First-principles data

* Cr$_{2}$TiNbN$_{4}$ [P2/m, #10], magnetic configuration: parallel: BEEF-vdW density of states within about 0.4 eV of the Fermi energy 0.421 states/eV per atom, DOS spin polarization near E$_{F}$ -17.56 %, largest on-site spin moment 2.192 μ_B
* Sr$_{2}$CuFeO$_{3}$S [P4/nmm, #129]: MGGAC density of states within about 0.4 eV of the Fermi energy 0.110 states/eV per atom, DOS spin polarization near E$_{F}$ -60.29 %, largest on-site spin moment 4.073 μ_B; vs experiment: ordered moment 3.42 μB (for Fe, 1.5 K, neutron powder diffraction)
* GeSn$_{11}$ [P31m, #157], strained +4.5% in shear between [0001] and [1$\bar{1}$00]: SCAN density of states within about 0.4 eV of the Fermi energy 0.096 states/eV per atom
* CrGeAl$_{2}$ [I4/mmm, #139]: DFT (PBEsol) density of states within about 0.4 eV of the Fermi energy 0.555 states/eV per atom, largest on-site spin moment 2.058 μ_B
* Ti3TaMn4 [Fmmm]: hybrid DFT (HSE06) density of states within about 0.4 eV of the Fermi energy 0.879 states/eV per atom
* CrAu$_{2}$ [I4/mmm, #139]: WC density of states within about 0.4 eV of the Fermi energy 0.692 states/eV per atom, largest on-site spin moment 3.267 μ_B
* NbWCo$_{9}$Cu [R3m, #160]: DFT (r2SCAN) density of states within about 0.4 eV of the Fermi energy 0.748 states/eV per atom, DOS spin polarization near E$_{F}$ -59.51 %, isotropic shear modulus μ (Hill approximation) 93.72 GPa, E$_{Hill}$ 247.4 GPa, C11 369.8 GPa, C12 196.9 GPa
* Ba$_{3}$Au$_{2}$Zn$_{2}$P$_{4}$ [P$\bar{3}$m1, #164], -1% (0001) biaxial strain: optB88-vdW density of states within about 0.4 eV of the Fermi energy 0.167 states/eV per atom
* Mn4Rh4CoIr3Si4 [P-43m]: hybrid DFT (HSE06) density of states within about 0.4 eV of the Fermi energy 0.154 states/eV per atom, DOS spin polarization near E$_{F}$ 86.68 %, largest on-site spin moment 4.000 μ_B
* NpSn3 [P4/mmm], +1.5% biaxial strain in the (100) plane: DFT (PBEsol) density of states within about 0.4 eV of the Fermi energy 1.784 states/eV per atom, largest on-site spin moment 3.686 μ_B, E(ε) − E(0) 3.329 meV/atom, average of the two in-plane principal stresses (tension taken as positive) 1.560 GPa; vs experiment: unstrained NpSn3 (AuCu3 type, Pm-3m): ordered moment 0.29 μB (for Np, from Mössbauer effect, not neutrons)
* Ti$_{3}$VO$_{8}$ [Immm, #71]: DFT (PBEsol) density of states within about 0.4 eV of the Fermi energy 0.307 states/eV per atom, DOS spin polarization near E$_{F}$ 79.01 %, largest on-site spin moment 0.715 μ_B
* Cu$_{3}$AgO$_{4}$ [P2, #3]: vdW-DF3-opt1 (remark: doubtful: the average over energy may be far from the value at the Fermi level itself, and can even change the other way) density of states within about 0.4 eV of the Fermi energy 0.531 states/eV per atom
* Mg$_{3}$Y$_{3}$RhCuZn [P$\bar{6}$2c, #190], strained +3.38% in shear between [1$\bar{1}$00] and [11$\bar{2}$0]: optB88-vdW density of states within about 0.4 eV of the Fermi energy 0.725 states/eV per atom
* Ba$_{3}$SrNi$_{2}$P$_{2}$O$_{12}$ [P$\bar{4}$m2, #115]: AM05 density of states within about 0.4 eV of the Fermi energy 0.525 states/eV per atom, DOS spin polarization near E$_{F}$ -68.42 %, largest on-site spin moment 1.623 μ_B
* Ru$_{4}$NiPt$_{3}$Al$_{8}$ [I4/mmm, #139]: DFT (r2SCAN) density of states within about 0.4 eV of the Fermi energy 0.191 states/eV per atom
* BaSrPt2Si2 [P-6m2]: DFT (PBEsol) density of states within about 0.4 eV of the Fermi energy 0.713 states/eV per atom
* UPt$_{2}$In [I4/mmm, #139], +1% (001) biaxial strain: PBEsol+SOC density of states within about 0.4 eV of the Fermi energy 1.502 states/eV per atom, largest on-site spin moment 0.640 μ_B, magnitude of the largest atomic orbital magnetic moment 0.730 μ_B
* TaTi$_{3}$Si$_{4}$C$_{8}$ [R3m, #160], at a pressure of 4 GPa: DFT (PBEsol) density of states within about 0.4 eV of the Fermi energy 0.176 states/eV per atom
* FeZn$_{6}$ [Fm$\bar{3}$m, #225], antiferromagnetic order between adjacent (111) planes: DFT (PBEsol) density of states within about 0.4 eV of the Fermi energy 0.420 states/eV per atom, largest on-site spin moment 0.920 μ_B, energy relative to the ferromagnetically initialized state 53.80 meV per Fe atom
* Ba$_{3}$WN$_{3}$ [Cmcm, #63]: DFT (r2SCAN) density of states within about 0.4 eV of the Fermi energy 0.369 states/eV per atom
* IrRhCoCu [P3m1, #156], two-up, two-down spin sequence: BEEF-vdW density of states within about 0.4 eV of the Fermi energy 1.451 states/eV per atom, largest on-site spin moment 1.691 μ_B
* FePtNi14 [Amm2], -0.75% biaxial strain in the (100) plane: HISS density of states within about 0.4 eV of the Fermi energy 0.216 states/eV per atom, DOS spin polarization near E$_{F}$ -2.68 %, largest on-site spin moment 3.367 μ_B
* Cr3NbHf2N6 [P3m1], at 10 GPa: DFT (PBEsol) density of states within about 0.4 eV of the Fermi energy 0.428 states/eV per atom, DOS spin polarization near E$_{F}$ 18.63 %, largest on-site spin moment 2.246 μ_B
* Li$_{3}$MgW$_{2}$Pd$_{18}$ [I4mm, #107]: HSE03 density of states within about 0.4 eV of the Fermi energy 0.591 states/eV per atom
* CaTi$_{2}$O$_{4}$ [Cmcm, #63], +1% (001) biaxial strain: GFN1-xTB (tight binding) density of states within about 0.4 eV of the Fermi energy 1.320 states/eV per atom
* Pt$_{7}$Ge$_{3}$Si [P$\bar{6}$m2, #187], in the Ni$_{7}$Ge$_{3}$Si lattice: DFT (r2SCAN) density of states within about 0.4 eV of the Fermi energy 0.274 states/eV per atom
* TaNbCo [P4/nbm, #125]: optPBE-vdW density of states within about 0.4 eV of the Fermi energy 0.971 states/eV per atom
* TiSn$_{2}$NbSe$_{8}$ [P3m1, #156], in the TiSn$_{2}$NbS$_{8}$ lattice: optB88-vdW density of states within about 0.4 eV of the Fermi energy 0.335 states/eV per atom
* LaNi$_{7}$O$_{12}$ [Im$\bar{3}$, #204]: DFT (r2SCAN) (remark: doubtful) density of states within about 0.4 eV of the Fermi energy 0.260 states/eV per atom, DOS spin polarization near E$_{F}$ 18.87 %
* Mg3Y2Lu2Co2 [Pm]: DFT (PBEsol) density of states within about 0.4 eV of the Fermi energy 0.897 states/eV per atom, energy relative to the P2/m ordering -5.611 meV/atom
* Ba5SrLa2In8 [I4/mmm], -1% biaxial strain in the (100) plane: HSE03 density of states within about 0.4 eV of the Fermi energy 0.589 states/eV per atom, E(ε) − E(0) 1.711 meV/atom, average of the two in-plane principal stresses (tension taken as positive) -0.764 GPa
* BaSr$_{3}$Au$_{4}$Pb$_{4}$ [C2/m, #12], in the BaSr$_{3}$Au$_{4}$Sn$_{4}$ lattice: DFT (PBEsol) density of states within about 0.4 eV of the Fermi energy 0.534 states/eV per atom